Computed values

- hexagonal close-packed iridium: DFT-PBE elastic constant C13 234.1 GPa, elastic constant C33 595.0 GPa, elastic constant C44 96.80 GPa, Poisson's ratio (Hill average) 0.317, longitudinal speed of sound in a polycrystal 4.973 km/s, transverse speed of sound in a polycrystal 2.575 km/s [measured: Ir (Fm-3m): transverse speed of sound = 3.29 km/s (polycrystal); Ir (fcc, Fm-3m): Poisson's ratio = 0.26 (298 K, annealed), longitudinal speed of sound = 5380 m/s (293 K)]
- O8RhSbSr4 [C2/m], +1.5% uniaxial strain along [010]: DFT-PBEsol longest distance from Sb to its first shell of neighbours 2.031 Å, mean transverse strain -0.296 %
- wurtzite boron phosphide [P6_3mc], +1.5% uniaxial strain along [11-20]: DFT-PBE lowest optical phonon at the zone centre (negative if imaginary) 213.9 cm⁻¹
- GeO2Zn [Cmc2_1]: rev-vdW-DF2 mean electron mass 0.35 electron masses
- ordered PbGe2.5Si2.5 [P3m1]: DFT-PBE calculated band gap 0.00 eV
- As2Br2MnV [Pm], at 1.5 GPa: DFT-PBEsol volume 19.4 Å³ per atom
- W2MoS5Se, sheet, +1% uniaxial strain along a shortest lattice vector, other dimensions held: DFT-PBEsol (remark: doubtful) electron affinity 4.14 eV
- Cd4S3Se [Amm2], -1.5% uniaxial strain along [010]: DFT-PBE lattice constant a 4.240 Å, lattice constant b 8.357 Å, lattice constant c 12.13 Å, density 4.829 g/cm³, mean distance to the nearest neighbour 2.577 Å, shortest distance from Cd to its first shell of neighbours 2.557 Å